1. BaScGeF (space group P4/nmm): DFT (r2SCAN) theoretical band-gap energy 0.93 eV
2. TlPtBiO6 (space group P312): hybrid DFT (HSE06) (remark: doubtful) theoretical band-gap energy 0.70 eV
3. XeC2O4F2 (space group C2/m): SCAN+rVV10 theoretical band-gap energy 3.75 eV
4. BaMg2Au2 (space group I4/mmm), +1.5% uniaxial deformation along [001]: DFT (PBEsol) theoretical band-gap energy 0.00 eV
5. zircon-type ScPO4: mBJ theoretical band-gap energy 5.73 eV [experimental value: optical gap = 7.5 eV (powder, exciton peak in VUV luminescence excitation spectrum)]
6. In4Se3S (space group P3m1): HSE06@PBE theoretical band-gap energy 1.11 eV
7. TiPdAu (space group I4mm): PBEsol+SOC theoretical band-gap energy 0.00 eV
8. La2Rh4CoBi3 (space group P-4m2): HISS theoretical band-gap energy 0.00 eV